ordered Mg0.75Zn0.25O [Pm-3m], at 15 GPa | DFT (PBEsol) (remark: without LO-TO splitting) | highest zone-center phonon frequency: 576 cm-1
AgAsCu2Se4 [I-42m], on the lattice of AgCu2AsS4 | DFT (PBEsol) (remark: without LO-TO splitting) | highest zone-center phonon frequency: 306 cm-1
Al3CuIrNi [P4mm] | PET-OMat-S (machine-learned potential) (remark: without LO-TO splitting) | highest zone-center phonon frequency: 376 cm-1
GeSi3TaW [P4mm] | hybrid DFT (HSE06) (remark: without LO-TO splitting) | highest zone-center phonon frequency: 401 cm-1
Sn3S2SeTe3 [R3] | r2SCAN+rVV10 (remark: without LO-TO splitting) | highest zone-center phonon frequency: 273 cm-1
Pt2S3Se3Ta [P3m1], -1.6% uniaxial strain along [1-100] | rVV10 (remark: without LO-TO splitting) | highest zone-center phonon frequency: 315 cm-1
BeHg3S4 [I-42m], +0.5% biaxial strain in the (001) plane | HISS (remark: without LO-TO splitting) | highest zone-center phonon frequency: 497 cm-1
MnAlO3 [R-3] | DFT (PBEsol) (remark: not the ground state; without LO-TO splitting) | highest zone-center phonon frequency: 658 cm-1
CPb2 [I-4m2] | DFT-LDA (remark: without LO-TO splitting) | highest zone-center phonon frequency: 563 cm-1
Ca2Ni2Rh [Immm] | PET-OMat-S (machine-learned potential) (remark: without LO-TO splitting) | highest zone-center phonon frequency: 236 cm-1
VPd2Au [P4/mmm], +0.75% uniaxial strain along [100] | SevenNet-0 (machine-learned potential) (remark: without LO-TO splitting) | highest zone-center phonon frequency: 229 cm-1
N [P63/mmc] | rev-vdW-DF2 (remark: without LO-TO splitting) | highest zone-center phonon frequency: 2367 cm-1; vs expt.: N2 (Pa-3): highest zone-centre phonon 2328 cm⁻¹ (Raman)
ordered Ba0.5Sr0.5NiRuGe2 [C222] | DFT (r2SCAN) (remark: without LO-TO splitting) | highest zone-center phonon frequency: 286 cm-1
O2Ti [Pna2_1], -2% uniaxial strain along [010] | DFT (PBEsol) (remark: without LO-TO splitting) | highest zone-center phonon frequency: 996 cm-1; vs expt.: unstrained O2Ti (rutile, P42/mnm): highest zone-centre phonon 826 cm⁻¹ (Raman)
Hf2RhZr [P4/mmm], +0.8% uniaxial strain along [110] | DFT (PBEsol) (remark: without LO-TO splitting) | highest zone-center phonon frequency: 189 cm-1
SiGe [Amm2] | DFT (PBEsol) (remark: without LO-TO splitting) | highest zone-center phonon frequency: 469 cm-1; vs expt.: Si0.5Ge0.5 (diamond-type random alloy, Fd-3m): highest zone-centre phonon 490 cm⁻¹ (film, 300 K, Raman scattering)